Simulation summary

GeSe, sheet, +2.25% uniaxial strain along a shortest lattice vector by GGA-PBEsol (remark: without LO-TO splitting) => top optical phonon 240 cm⁻¹
NbP [I41md], +3% [001] uniaxial strain, lateral dimensions fixed by PET-MAD-S 1.6 (machine-learned potential) (remark: without LO-TO splitting) => top optical phonon 344 cm⁻¹ [measured: unstrained NbP (I41md): highest zone-centre phonon 391 cm⁻¹ (single crystal, Raman at room temperature)]
BaCuSnS4 [I4mm] by SevenNet-l3i5 (machine-learned potential) (remark: without LO-TO splitting) => top optical phonon 286 cm⁻¹
rutile-type SiO2 by GGA-PBEsol (remark: without LO-TO splitting) => top optical phonon 926 cm⁻¹ [measured: highest zone-centre phonon 966.2 cm⁻¹ (Raman)]
ZrZn2Ge [P4/mmm] by SevenNet-0 (machine-learned potential) (remark: without LO-TO splitting) => top optical phonon 215 cm⁻¹
Mg2TeS [P-4m2] by GGA-PBE (remark: without LO-TO splitting) => top optical phonon 293 cm⁻¹
h-BN-type MgO, P = 16 GPa by rigid-ion Morse (force field) (remark: without LO-TO splitting) => top optical phonon 699 cm⁻¹ [measured: MgO (rocksalt, Fm-3m) at ambient pressure: highest zone-centre phonon 396.5 cm⁻¹ (single crystal, 295 K, infrared reflectance)]
CdHgZn2S4 [P3m1], -1% biaxial strain parallel to (10-10) by GGA-PBEsol (remark: without LO-TO splitting) => top optical phonon 337 cm⁻¹
Fe6GaBi [P-6m2] by SevenNet-0 (machine-learned potential) (remark: without LO-TO splitting) => top optical phonon 278 cm⁻¹
K2TaNbO6 [P4/mmm], +2.4% uniaxial strain along [001] by GGA-PBE (remark: without LO-TO splitting) => top optical phonon 699 cm⁻¹
SrAl2HfO6 [P4/mmm] by SevenNet-l3i5 (machine-learned potential) (remark: without LO-TO splitting) => top optical phonon 932 cm⁻¹
CdZn7S6Te2 [P3m1] by Stillinger-Weber (force field) (remark: without LO-TO splitting) => top optical phonon 446 cm⁻¹
GaAl2B3N6 [P3m1] by GGA-PBEsol (remark: without LO-TO splitting) => top optical phonon 1205 cm⁻¹
SnGeO4 [Cmmm] by GGA-PBE (remark: without LO-TO splitting) => top optical phonon 756 cm⁻¹
WGe2 [I4/mmm] by GGA-PBEsol (remark: without LO-TO splitting) => top optical phonon 273 cm⁻¹
PtIn2 [Fm-3m], at 3 GPa by SevenNet-0 (machine-learned potential) (remark: without LO-TO splitting) => top optical phonon 119 cm⁻¹
Si3GeO8 [Cmmm] by GGA-PBEsol (remark: without LO-TO splitting) => top optical phonon 899 cm⁻¹
TiNbSi4 [Amm2] by SevenNet-0 (machine-learned potential) (remark: without LO-TO splitting) => top optical phonon 343 cm⁻¹
LaRu3Si2 [P6/mmm], -1.5% [0001] uniaxial strain by GGA-PBE (remark: without LO-TO splitting) => top optical phonon 414 cm⁻¹
In2NAs [Pmn21], +3.6% biaxial strain parallel to (001) by PBE+D3(BJ) (remark: without LO-TO splitting) => top optical phonon 459 cm⁻¹
SiSn [P63/mmc] by PET-OMAD-S (machine-learned potential) (remark: without LO-TO splitting) => top optical phonon 434 cm⁻¹
W2GeSiO8 [Imm2] by SevenNet-l3i5 (machine-learned potential) (remark: without LO-TO splitting) => top optical phonon 782 cm⁻¹
alpha-Al2O3 [R-3c] by GGA-PBEsol (remark: without LO-TO splitting) => top optical phonon 734 cm⁻¹ [measured: highest zone-centre phonon 751 cm⁻¹ (corundum, ceramic, Raman backscattering)]
HgSnCO [R3m], +1.8% [1-100]/[0001] shear strain by GGA-PBE (remark: without LO-TO splitting) => top optical phonon 568 cm⁻¹
NbW [Cmmm] by MACE-MPA-0 (machine-learned potential) (remark: without LO-TO splitting) => top optical phonon 208 cm⁻¹
NbWGe2Si2 [Amm2] by PET-OMat-S (machine-learned potential) (remark: without LO-TO splitting) => top optical phonon 315 cm⁻¹
W2MoS6 [P3m1], -3% biaxial strain parallel to (0001) by GFN1-xTB (tight binding) (remark: doubtful: it relaxed to a cell whose proportions differ from the given one's by over 8%; without LO-TO splitting) => top optical phonon 465 cm⁻¹
α-Zn3P2 [P42/nmc] by PET-OMat-S (machine-learned potential) (remark: without LO-TO splitting) => top optical phonon 338 cm⁻¹ [measured: highest zone-centre phonon 362 cm⁻¹ (Raman scattering)]
zinc-blende SiGe by GFN1-xTB (tight binding) (remark: without LO-TO splitting) => top optical phonon 332 cm⁻¹ [measured: Si0.5Ge0.5 (diamond-type random alloy, Fd-3m): highest zone-centre phonon 490 cm⁻¹ (film, 300 K, Raman scattering)]
Ca2GaPb [Amm2] by PET-OMAD-S (machine-learned potential) (remark: without LO-TO splitting) => top optical phonon 178 cm⁻¹
CuPt-ordered Ga2PAs, -0.75% biaxial strain parallel to (11-20) by GGA-PBEsol (remark: without LO-TO splitting) => top optical phonon 357 cm⁻¹
fluorite-type CoSi2 [Fm-3m], under biaxial strain of +1.6% in the (001) plane, other dimensions fixed by r²SCAN (remark: without LO-TO splitting) => top optical phonon 329 cm⁻¹